First-principles data

MACE-MPA-0 (machine-learned potential) gives ScGa2AlN4 in Amm2 an isotropic shear modulus μ (Hill approximation) of 73.19 GPa, a Young's modulus E in the Hill approximation of 188.7 GPa, a Poisson's ratio (Hill) of 0.289, a polycrystalline P-wave velocity of 7.333 km/s, a transverse sound velocity v_t of the polycrystalline aggregate of 3.996 km/s and a Θ_D (elastic) of 577.9 K.
SevenNet-l3i5 (machine-learned potential) predicts that Fe6AlGaGe4 in Immm has an isotropic shear modulus μ (Hill approximation) of 58.23 GPa, a Young's modulus E in the Hill approximation of 152.2 GPa, a highest Gamma-point phonon wavenumber of the calculated cell of 277.6 cm^-1, an E_mix (ref. Fe3GaGe2 and Fe3AlGe2, both P6/mmm) of -1.155 meV/atom, a Poisson's ratio (Hill) of 0.307 and a polycrystalline P-wave velocity of 5.530 km/s.
PET-MAD-S 1.6 (machine-learned potential) gives BaZnCuSi in R3m an isotropic shear modulus μ (Hill approximation) of 37.03 GPa, a Young's modulus E in the Hill approximation of 91.77 GPa, a single-crystal elastic constant C11 of 129.9 GPa, a single-crystal elastic constant C12 of 43.56 GPa, a single-crystal elastic constant C13 of 21.69 GPa and a single-crystal elastic constant C33 of 102.3 GPa.
PET-MAD-S 1.6 (machine-learned potential) gives BeZn2STeSe in C2 an isotropic shear modulus μ (Hill approximation) of 35.57 GPa, a Young's modulus E in the Hill approximation of 89.94 GPa, a highest Gamma-point phonon wavenumber of the calculated cell of 509.6 cm^-1, an E_mix (ref. BeZn2SSe2 and BeZn2STe2, both Imm2) of 9.289 meV/atom, a Poisson's ratio (Hill) of 0.264 and a polycrystalline P-wave velocity of 4.770 km/s.
PET-OMat-S (machine-learned potential) predicts that Pb3CdSnS5 in R3m has an isotropic shear modulus μ (Hill approximation) of 20.33 GPa, a Young's modulus E in the Hill approximation of 54.36 GPa, a single-crystal elastic constant C11 of 76.17 GPa, a single-crystal elastic constant C12 of 43.77 GPa, a single-crystal elastic constant C13 of 44.65 GPa and a single-crystal elastic constant C33 of 82.29 GPa.
MACE-MPA-0 (machine-learned potential) predicts that PdNi3Si2 in P4mm has an isotropic shear modulus μ (Hill approximation) of 46.26 GPa, a Young's modulus E in the Hill approximation of 127.8 GPa, a single-crystal elastic constant C11 of 200.1 GPa, a single-crystal elastic constant C12 of 179.3 GPa, a single-crystal elastic constant C13 of 135.2 GPa and a single-crystal elastic constant C33 of 327.9 GPa.
PBEsol gives In4Ga3P3As4 in R3m an isotropic shear modulus μ (Hill approximation) of 33.75 GPa, a Young's modulus E in the Hill approximation of 86.23 GPa, a single-crystal elastic constant C11 of 113.5 GPa, a single-crystal elastic constant C12 of 41.81 GPa, a single-crystal elastic constant C13 of 35.57 GPa and a single-crystal elastic constant C33 of 128.3 GPa.
r2SCAN gives MgSiO3 post-perovskite in Cmcm an isotropic shear modulus μ (Hill approximation) of 129.7 GPa, a Young's modulus E in the Hill approximation of 326.7 GPa, a Poisson's ratio (Hill) of 0.260, a polycrystalline P-wave velocity of 9.857 km/s and a transverse sound velocity v_t of the polycrystalline aggregate of 5.614 km/s. Measurements on MgSiO3 (Pbca) find a Poisson's ratio of 0.215 (295 K, Voigt-Reuss-Hill average of measured elastic constants). Measurements on MgSiO3 (Pnma) find a shear modulus of 172.9 GPa (polycrystal, Brillouin scattering). Measurements on MgSiO3 (perovskite, Pnma) find a longitudinal speed of sound of 10.93 km/s (isotropic aggregate value) and a transverse speed of sound of 6.69 km/s (298 K, isotropic average). Measurements on MgSiO3 (phase not stated) find a Young's modulus of 90 GPa (ceramic).
PET-MAD-S 1.6 (machine-learned potential) predicts that CsIrS2 in P-3m1 has an isotropic shear modulus μ (Hill approximation) of 36.49 GPa, a Young's modulus E in the Hill approximation of 93.43 GPa, a single-crystal elastic constant C11 of 135.6 GPa, a single-crystal elastic constant C12 of 47.63 GPa, a single-crystal elastic constant C13 of 38.27 GPa and a single-crystal elastic constant C33 of 120.8 GPa.
PET-OMat-S (machine-learned potential) gives Ti3Al3Si2C4 in P-3m1 an isotropic shear modulus μ (Hill approximation) of 56.93 GPa, a Young's modulus E in the Hill approximation of 151.6 GPa, a single-crystal elastic constant C11 of 299.6 GPa, a single-crystal elastic constant C12 of 86.82 GPa, a single-crystal elastic constant C13 of 80.19 GPa and a single-crystal elastic constant C33 of 261.7 GPa.
PET-OMat-S (machine-learned potential) predicts that SrPdZnAl2 in I4mm has an isotropic shear modulus μ (Hill approximation) of 24.78 GPa, a Young's modulus E in the Hill approximation of 65.14 GPa, a single-crystal elastic constant C11 of 81.40 GPa, a single-crystal elastic constant C12 of 40.17 GPa, a single-crystal elastic constant C13 of 49.69 GPa and a single-crystal elastic constant C33 of 87.59 GPa.
PBEsol gives CsLiS in R-3m an isotropic shear modulus μ (Hill approximation) of 3.77 GPa, a Young's modulus E in the Hill approximation of 9.27 GPa, a single-crystal elastic constant C11 of 22.28 GPa, a single-crystal elastic constant C12 of 4.79 GPa and a single-crystal elastic constant C13 of 2.13 GPa.